Calculated properties

Crystal	Space group	Case	Method	Remark	Result	experimental value
ScInAlN3	P3m1	-	PBE0	-	calculated electronic band gap 3.61 eV	-
GaAlSb2	Pm	+1.6% uniaxial strain along [010]	HSE06@PBE	-	calculated electronic band gap 0.95 eV	-
AuAsO2	P4mm	-	r2SCAN	doubtful: the average over energy may be far from the value at the Fermi level itself, and can even change the other way	DOS near EF (about ±0.2 eV) 0.179 states/eV per atom	-
Al3GaSb2As2	Fmm2	-	LAK	-	average electron effective mass 0.17 m_0	-
FePtNi6	P4/mmm	+1.5% uniaxial strain along [001]	PBE	-	unit-cell edge length a 3.587 Å; c 7.282 Å; theoretical density 10.69 g/cm3; average nearest-neighbor distance 2.510 Å; shortest Fe–neighbor distance in the first coordination shell 2.501 Å; largest Fe–ligand distance in the first coordination shell 2.536 Å	-
Ga2AlP3	Cmc21	Cmc21 order with 56% unlike pairs	MACE-MPA-0 (machine-learned potential)	-	ΔHf -0.49 eV atom⁻¹	-
AlN	Fm-3m	-	LDA	-	mean electronic dielectric constant ε∞ 4.954; n_avg (long-wavelength limit, mean over directions) 2.226; birefringence (ne − no) 0.000	AlN (P63mc): electronic permittivity 4.6; AlN (wurtzite, P63mc): refractive index 2.15 (300 K, infrared)
YLuSi2O7	C2	on the lattice of LuScSi2O7	rSCAN	-	calculated direct band gap 5.577 eV	-
WMo3Te8	P-6m2	+3% uniaxial strain along [1-100], other dimensions held	rVV10	doubtful	average electron effective mass 0.87 m_0	-
MnFe2Ni3	Pmmm	-2.4% biaxial strain in the (100) plane	PET-OMat-S (machine-learned potential)	-	elastic strain energy 13.40 meV/atom; average in-plane stress (tensile positive) -8.220 GPa	-
Sr2TiPbO6	Fm-3m	-	PBEsol	-	theoretical density 6.541 g/cm3; average nearest-neighbor distance 2.142 Å; unit-cell edge length a 8.115 Å; average distance from the Pb site to its 6 nearest neighbors 2.121 Å	-
zinc-blende GaN	-	at 3 GPa	PBE	without LO-TO splitting	ω_max(Γ) 526 1/cm	GaN (F-43m) at ambient pressure: highest zone-centre phonon 552 cm⁻¹
Cd3In	Pm-3m	-	PBEsol	-	volume per atom 22.0 Å³ per atom	-
WNb3Se7Te	P3m1	+1.5% biaxial strain in the (0001) plane	PBE+SOC	doubtful	DOS near EF (about ±0.4 eV) 0.584 states/eV per atom	-
Ga2AlSb3	Imm2	-	PBEsol	-	average electron effective mass 0.03 m_0	-
MgSnO2	P4mm	-	HSE06@PBE	-	calculated electronic band gap 2.29 eV	-
B2 MgY	Pm-3m	-	PBE	-	volume per atom 27.5 Å³ per atom	volume 27.65 Å³/atom (diffraction)
Mg2CdHgTe4	Cm	-	MACE-MPA-0 (machine-learned potential)	-	volume per atom 35.8 Å³ per atom	-
W2Mo2S3Se5	P3m1	-0.8% biaxial strain in the (0001) plane	PET-OMAD-S+D3(BJ) (machine-learned potential)	-	elastic strain energy 1.954 meV/atom; average in-plane stress (tensile positive) -2.224 GPa	-
WPt	P4/mmm	-4.5% uniaxial strain along [110], other dimensions held	EAM (force field)	without LO-TO splitting	ω_max(Γ) 163 1/cm	-
Fe6TeSe5	R3	-	PBE	-	maximum site-projected spin moment 2.795 μ_B	-
cubic BaTiO3	Pm-3m	+4.5% uniaxial strain along [001]	PBEsol	-	elastic strain energy 17.56 meV/atom; longitudinal stress in uniaxial tension (+) or compression (−) 9.615 GPa	-
zinc-blende InN	-	-	GFN1-xTB (tight binding)	-	Voigt–Reuss–Hill shear modulus 30.52 GPa; Hill-averaged Young's modulus 80.94 GPa; E − EWZ -9.39 meV/atom; isotropic Poisson ratio (VRH) 0.326; empirical Vickers hardness estimate 4.608 GPa; polycrystalline P-wave velocity 4.388 km s⁻¹	InN (wurtzite, P63mc): Knoop hardness 1140 kgf/mm²
MgAl	R-3m	-2% uniaxial strain along [1-100]	PET-OMat-S (machine-learned potential)	-	lowest optical phonon frequency at Γ (imaginary shown as negative) 141.2 1/cm	-